DFT results

* PbSb2O6-type CaSb₂O₆ (P-31m, #162), (0001) biaxial strain, ε = -3%: HSE06@PBE computed energy band gap 5.21 eV [expt.: unstrained CaSb2O6 (P-31m): band gap 5.0 eV (powder, optical)]